First-principles data

Crystal  Symmetry  System  measured  Theory  Remark  Result
Ta2O5  Cmmm  -  Ta2O5 (Amm2): band gap = 4.0 eV (powder, diffuse reflectance)  HSE06@PBE  -  computed smallest direct gap 4.535 eV
Li4Cl3Br  Cmmm  -2% uniaxial strain along [100]  -  DFT-PBE  -  longest distance from Cl to its first shell of neighbours 2.640 Å; mean transverse strain 0.479 %
TaZrSi2  Pmmn  -  -  DFT-PBEsol  -  density 8.166 g/cm³; mean distance to the nearest neighbour 2.621 Å; lattice constant a 3.698 Å; lattice constant b 7.432 Å; lattice constant c 4.858 Å; mean distance from the Ta site to its 10 nearest neighbours 2.796 Å
VBiSe4  P-6m2  -  -  PBE+D3(BJ)  -  density of states within about 0.2 eV of the Fermi level 0.527 states/eV per atom; spin polarisation near the Fermi level -7.73 %; largest spin moment on one atom 0.993 μB
Sn3CaBa2O9  P-3m1  -  -  DFT-r2SCAN  -  mean electron effective mass 0.21 electron masses
In3AlAs4  P3m1  -  -  DFT-PBEsol  -  bulk modulus 57 GPa
anatase IrO2  -  -  -  DFT (LDA)  doubtful: it includes the strain energy of another functional's geometry  energy relative to the rutile structure 337.5 meV/atom
Al2RuN3  Pmmn  -  -  DFT-PBE  doubtful: it includes the strain energy of another functional's geometry  formation energy -0.57 eV per atom
MgZnO2  P3m1  P3m1 order with 33% unlike pairs  -  DFT-PBEsol  -  lattice constant a 3.262 Å; lattice constant c 15.40 Å; density 4.272 g/cm³; mean distance to the nearest neighbour 1.971 Å
Sm-type Li  -  ε_[0001] = +2%, uniaxial  -  PET-MAD-S 1.6 (machine-learned potential)  without LO-TO splitting  highest zone-center phonon frequency 260 cm⁻¹
ordered Al0.5Ga0.5N  P-6m2  -  -  PBE+D3(BJ)  -  volume 15.1 Å³ per atom
VScCl6  P-31m  -  -  PBE+D3(BJ)  -  lattice constant a 6.182 Å; lattice constant c 6.072 Å; density 2.549 g/cm³; mean distance to the nearest neighbour 2.393 Å
ordered FeS0.5Se0.5  P-6m2  P = 4 GPa  -  DFT-PBEsol  -  lattice constant a 3.339 Å; lattice constant c 5.142 Å; density 7.448 g/cm³; mean distance to the nearest neighbour 2.290 Å; shortest distance from S to its first shell of neighbours 2.261 Å; longest distance from S to its first shell of neighbours 2.261 Å
ordered Cd0.5Zn0.5SnSb2  I-4  ε_[100] = -2%, uniaxial  -  MACE-MPA-0 (machine-learned potential)  -  energy relative to the unstrained cell 0.875 meV/atom; uniaxial stress, positive in tension -0.395 GPa
ZnCd5SSe5  Pm  ε_[010] = +2.4%, uniaxial  -  HSE06@PBE  -  computed band gap 1.29 eV
Mg3Li2As2Se  P4/mmm  -  -  PET-OMAD-S (machine-learned potential)  -  shear modulus (Hill average) 24.66 GPa; Young's modulus (Hill average) 63.88 GPa; elastic constant C11 86.19 GPa; elastic constant C12 51.94 GPa; elastic constant C13 27.67 GPa; elastic constant C33 84.89 GPa
ordered InP0.75As0.25  Cm  -  -  DFT-PBEsol  -  lattice constant a 13.90 Å; lattice constant b 4.193 Å; lattice constant c 7.261 Å; density 4.996 g/cm³; mean distance to the nearest neighbour 2.553 Å; β of the conventional cell 100.0 °
AlScCu2O4  C2/m  ε_[010] = -0.5%, uniaxial  -  DFT-r2SCAN  -  energy relative to the unstrained cell 0.237 meV/atom; uniaxial stress, positive in tension -1.089 GPa
ordered InSb0.5As0.5  P-4m2  -  -  MACE-MPA-0 (machine-learned potential)  without LO-TO splitting  highest zone-center phonon frequency 194 cm⁻¹
Ge2N2O  Cmc21  -  -  DFT-PBE  -  formation energy -0.52 eV per atom
LaCuK2Cl6  Fm-3m  -  -  PET-OMAD-S (machine-learned potential)  -  volume 27.8 Å³ per atom
ordered GaP0.5Sb0.5  R3m  cell parameters taken from In2PSb  -  r2SCAN+D3(BJ)  -  density of states within about 0.2 eV of the Fermi level 0.060 states/eV per atom
Mg2AsI  R3m  ε_[11-20] = +3%, uniaxial  -  DFT (LDA)  -  computed smallest direct gap 0.451 eV
ordered AlP0.5As0.5  R3m  +2.25% equibiaxial strain in (11-20)  -  GW (G0W0@PBE)  -  computed smallest direct gap 2.753 eV